Calculated properties

| Crystal | Symmetry | System | Method | Remark | Result | measured |
|---|---|---|---|---|---|---|
| sillenite-type Bi12GeO20 | - | - | PBE | - | formation energy -1.25 eV/atom | - |
| OsO4 | C2/c | - | optB86b-vdW | - | lattice constant a 9.375 Å; lattice constant b 4.453 Å; lattice constant c 8.541 Å; cell angle β 116.58 degrees | - |
| 3C-silicon carbide | F-43m | - | PET-OMAD, harmonic, on a structure that the potential relaxed and DFT didn't | without LO-TO splitting | highest zone-center phonon 782 cm-1 | highest zone-centre phonon = 797.5 cm⁻¹ (3C (zinc blende), 292 K, FTIR reflectance) |
| K3NaSn3Se8 | P4/nbm | on the r2SCAN+rVV10 structure | B3LYP | - | calculated band gap 2.70 eV | K3NaSn3Se8 (tetragonal): band gap = 2.2 eV |
| D0a NbNi3 | - | - | PET-OMat (a learned potential that was trained on PBE), at its own relaxed structure and not DFT's | - | volume 12.4 Å³/atom | volume = 12.44 Å³/atom (diffraction) |
| Bi12TiO20 | I23 | - | vdW-DF-cx | - | lattice constant a 10.134 Å | a = 10.188 Å (X-ray diffraction) |
| Ce15B8N25 | R-3c | - | HSEsol | - | formation energy -1.54 eV/atom | - |
| CASN | Cc | - | MS2 | - | formation energy -1.39 eV/atom | - |
| ilmenite magnesium titanate | - | - | PET-MAD (a learned potential that was trained on r²SCAN), at its own relaxed structure and not DFT's | - | formation energy -3.26 eV/atom | formation enthalpy = -1572.6 kJ/mol, or -3.2597 eV/atom (298.15 K, solution calorimetry) |
| gamma'-molybdenum monocarbide | - | - | OFR2 | - | formation energy -0.01 eV/atom | MoC (phase not stated): formation enthalpy = -8.368 kJ/mol (298 K) |
| beta-lithium gallate | - | - | HSE06 | - | calculated band gap 5.09 eV | band gap = 5.6 eV (powder, optical band gap) |
| Na2Ti2As2O | I4/mmm | - | MS2 | in its own antiferromagnetic order | magnetic moment 0.00 μB/atom | - |
| Na2In2GeSe6 | Cc | - | vdW-DF2 | - | volume 31.8 Å³/atom | volume = 28.33 Å³/atom (293 K, diffraction) |
| Pt2B | P63/mmc | - | LDA | - | lattice constant a 2.881 Å; lattice constant c 10.278 Å | - |
| gahnite (zinc aluminate) | - | - | LDA | - | isotropic shear modulus 111 GPa; isotropic Young's modulus 284 GPa; isotropic Poisson's ratio 0.283; elastic constant C11 314 GPa; elastic constant C12 170 GPa; elastic constant C13 170 GPa | shear modulus = 95.1 GPa (gahnite, Voigt-Reuss-Hill average, Brillouin scattering), Young's modulus = 282 GPa (polycrystal), C11 = 295 GPa (spinel, single crystal, 298 K, Brillouin scattering), C12 = 163 GPa (spinel, single crystal, 298 K, Brillouin scattering) |
| antifluorite sodium sulphide | - | - | B3LYP | - | calculated band gap 3.87 eV | - |
| brucite (magnesium hydroxide) | - | - | r²SCANh | - | calculated least direct gap 6.16 eV | - |
| LuPd3 | Pm-3m | - | r²SCAN+D3 | - | lattice constant a 4.024 Å | a = 4.036 Å (diffraction) |
| cubic silicon pyrophosphate | Pa-3 | - | AM05 | - | lattice constant a 7.706 Å | a = 7.46 Å (cubic high-temperature form, X-ray powder diffraction) |
| LuAu2 | I4/mmm | - | optB88-vdW | - | lattice constant a 3.677 Å; lattice constant c 8.954 Å | a = 3.623, c = 8.875 Å (MoSi2 type) |
| Na2In2SiS6 | Cc | - | rVV10 | - | lattice constant a 12.191 Å; lattice constant b 7.738 Å; lattice constant c 12.362 Å; cell angle β 109.10 degrees | - |
| A15 trivanadium silicide | Pm-3n | - | revTPSS | - | formation energy -0.54 eV/atom | formation enthalpy = -150.7 kJ/mol (cubic) |
| Li2PbGeS4 | I-42m | - | AM05 | - | lattice constant a 6.518 Å; lattice constant c 7.751 Å | a = 6.522, c = 7.76 Å |
| strontium tetraborate | Pmn21 | - | revTPSS | - | formation energy -2.63 eV/atom | formation enthalpy = -3332.6 kJ/mol (orthorhombic, 298 K) |